r2SCAN predicts that the Li-Zr-Os-Sn compound LiZrOsSn (No. 216) has a net spin moment of 0.0 μ_B/atom.
HSE06 predicts that Cs2TiW3O12 (R-3m) has a formation energy per atom of -2.4 eV/atom.
r2SCAN, from the optical spectrum predicts that the Lu-Ni-Sn compound LuNiSn₄ (No. 65) has an ωp,intra of 4.36 eV.
r2SCAN+U gives TiLuO₃ perovskite a harmonic CV per unit volume at 298 K from r2SCAN with a Hubbard U correction of 2.89 MJ/(m³·K).
r2SCAN gives the Ca-Mg compound CaMg₂ (No. 227) an electron-phonon resistivity at 300 K of 9 micro-ohm cm.
PBEsol gives strontium cadmium zinc oxide (SrCdZnO₃) (No. 9) a largest e33 over all crystal orientations of 1.91 C/m², a d33,max of 71.5 pC/N, a maximum piezoelectric voltage constant g33 of 240.6 mV m/N, a maximum shear piezoelectric coefficient of 88.8 pC/N, a hydrostatic piezoelectric charge coefficient of 15.1 pC/N and a highest piezoelectric coupling k² for thickness-longitudinal vibration of 24.6 %.
r2SCAN predicts that Li3La3W2O12 (P1) (remark: without LO-TO splitting) has a highest-frequency Γ mode without LO–TO splitting of 809 cm-1.
r2SCAN predicts that the Sc-Pd-Ga compound ScPdGa (No. 62) has a solar absorption efficiency of a flat surface of 42 %, a −ε′/ε″ (633 nm) of 0.22, a reflectance (633 nm) of 52 %, a light transmittance τv of a layer of thickness 10 nm under daylight illumination of 34 %, a polarization contrast in reflectance at 633 nm of 12 points and a mean interband contribution to Im ε between 800 and 2500 nm of 28.0.
r2SCAN predicts that magnesium titanium nitride (MgTi₂N₃) (No. 71) has a ρ(300 K) for 8 nm × 8 nm wire from r2SCAN of 33.3 micro-ohm cm.
r2SCAN predicts that SnO (tin(II) oxide) (No. 15) has a highest hole effective mass in any crystal direction of 1.73 m0, a vertical energy spacing from the valence band edge to the next band below of 1.33 eV, a minimum energy separation to the next conduction band for states near the CBM of 0.29 eV, a closest approach in energy of the top valence band to the next lower band around the VBM of 1.14 eV, a r2SCAN electron effective mass along the lightest in-plane direction of 0.20 m0 and a r²SCAN intralayer electron mass anisotropy ratio (heaviest/lightest direction) of 3.7.
r2SCAN with independent particles and HSE06's gap, at long wavelengths gives BaSbS3 (P21/c) a long-wavelength birefringence in the independent-particle approximation of 0.059 and a static refractive index in the independent-particle approximation of 2.30.
r2SCAN predicts that the Sr-Ca-Pt compound SrCa₃Pt (No. 38) has a formation energy per atom of -0.5 eV/atom.
r2SCAN+rVV10 gives ZnSr₂O₂Cl₂ (No. 139) a formation energy per atom of -2.6 eV/atom.
Experimentally, LiOH (P4/nmm) has a volume of 9.08 Å³/atom (diffraction). r2SCAN predicts that LiOH (anhydrous lithium hydroxide) (No. 122) has a volume of 7 Å³ per atom.
r2SCAN predicts that YBi (yttrium monobismuthide) (No. 194) has a net spin moment of 0.0 μ_B/atom.
r2SCAN+rVV10 predicts that Rb₂SiH₆ (No. 225) has a net spin moment of 0.0 μ_B/atom.
linear response in PBEsol gives CrB-type calcium monosilicide (No. 63) an electron-phonon interaction constant λ of 0.25.
r2SCAN+rVV10 gives WSI₄ (No. 79) a volumetric mass density of 5.49 g/cm³, an energy relative to competing phases of 108 meV atom⁻¹ and a cohesive energy (E_coh) of 3.06 eV/atom.
r2SCAN gives lithium silver boride (LiAgB₂) (No. 156) a volume of 12 Å³ per atom.
Experiment gives Li3BN2 (P42/mnm) a volume of 9.45 Å³/atom (diffraction). r2SCAN+rVV10 predicts that Li₃BN₂ (lithium boronitride) (No. 139) has a volume of 10 Å³ per atom.
r2SCAN+rVV10 gives sodium lutetium iodide (Na₃LuI₆) (No. 5) a volume of 37 Å³ per atom.
PBE gives lanthanum nickel antimonide (LaNiSb) (No. 194) (compare: mixture) a DFT-PBE atomic volume of 23.99 Å³ per atom and a PBE formation energy of -0.877 eV/atom.
r2SCAN gives SnInSeCl (No. 31) a highest hole effective mass in any crystal direction of 1.94 m0, a vertical energy spacing from the valence band edge to the next band below of 0.43 eV, a minimum energy separation to the next conduction band for states near the CBM of 0.63 eV, a closest approach in energy of the top valence band to the next lower band around the VBM of 0.10 eV and a r²SCAN mean in-plane hole mass of 0.14 m0.
r2SCAN+rVV10 gives barium indium lead hydride (BaInPbH) (No. 156) a formation energy per atom of -0.6 eV/atom.
PBEsol predicts that thorium cadmium carbide (Th₃Cd₂C) (No. 213) has a net spin moment of 0.0 μ_B/atom.
PBEsol gives Lu₂PS (No. 166) an electrical resistivity of a square nanowire 8 nm wide at room temperature of 32.4 micro-ohm cm.
r2SCAN predicts that CaNiGe2 (Cmcm) has an average C_abs/V of a small sphere in water (λ = 700–1350 nm) of 9.0 μm² per μm³ and an average C_abs/V of a small sphere in water (λ = 400–700 nm) of 19.5 μm² per μm³.
r2SCAN gives RbSbBF₇ (No. 4) a formation energy per atom of -2.9 eV/atom.
a learned potential, quasi-harmonic to first order, on a structure that the potential relaxed and DFT didn't gives calcium palladium germanide (Ca₅Pd₆Ge₆) (No. 229) an αc (300 K, MLIP) of 13.1 ×10⁻⁶ K⁻¹.
a calculation of effective masses (r2SCAN on HSE06's structure, without spin-orbit coupling) gives potassium beryllium zinc phosphide (K₂BeZnP₂) (No. 59) a hole effective mass in the lightest direction of 0.16 m0, a highest hole effective mass in any crystal direction of 13.45 m0, a vertical energy spacing from the valence band edge to the next band below of 0.08 eV, a minimum energy separation to the next conduction band for states near the CBM of 0.00 eV, a closest approach in energy of the top valence band to the next lower band around the VBM of 0.00 eV and a larger of mean me* and mean mh* at the r²SCAN level of 0.54 m0.
r2SCAN+rVV10 gives AgAuCl₄ (silver tetrachloroaurate) (No. 15) a formation energy per atom of -0.6 eV/atom.
When RbBF4 (Pnma) is measured, the refractive index is 1.333 (at 589 nm). r2SCAN, of the electrons alone, at long wavelengths gives RbBF4 (F-43m) a refractive index of 1.322 and a Δn of 0.000.